crystal	symmetry	system	measured	method	remark	result
SrGe2Br5Cl	Cm, no. 8	-	-	AM05	doubtful: it includes the strain energy of another functional's geometry	formation energy per atom -1.1 eV per atom
MoRu3Ge2	P4/mmm, no. 123	-	-	LDA	-	lowest zone-center optical phonon frequency (negative if imaginary) 102.0 cm⁻¹
ZrTaSeTe3	P3m1, no. 156	+1% biaxial strain parallel to (0001), zero out-of-plane strain	-	r²SCAN+SOC	-	theoretical VBM–CBM gap 0.0 eV
ZnCN2	C2/m, no. 12	-	ZnCN2 (I-42d): band gap = 4.32 eV (indirect gap)	DD-r²SCANH	-	theoretical VBM–CBM gap 4.3 eV
Ruddlesden-Popper Ba2ZrO4	I4/mmm	at 3 GPa	-	r2SCAN	-	relative change in volume ΔV/V0 -2.387 %
Pb2CdSTe2	P-3m1, no. 164	-	-	EV93	-	theoretical min. direct gap 1.183 eV
Al4P2AsSb	Pmm2, no. 25	-	-	mTASK	-	theoretical min. direct gap 1.787 eV
Ti3GaC	Pm-3m, no. 221	-	-	r2SCAN	-	lattice parameter a 4.146 Å; density 5.250 g/cm^3; avg. NN distance rNN 2.245 Å
In2GaAl2Sb5	Imm2, no. 44	-	-	LDA	-	electron effective mass 0.03 m_e
Heusler TiRu2Ga	Fm-3m	-	-	SevenNet-l3i5 (machine-learned potential)	-	lowest zone-center optical phonon frequency (negative if imaginary) 120.2 cm⁻¹
ilmenite-type MnNiO3	R-3	-2% biaxial strain in the (0001) plane	unstrained MnNiO3 (R-3): saturation moment per atom = 0.088 μB (298 K, room temperature, not ground state)	optB88-vdW+U	-	total magnetic moment per atom 0.2 μB/atom
BaMgN12	F222, no. 22	-	-	LDA	-	formation energy per atom -0.3 eV per atom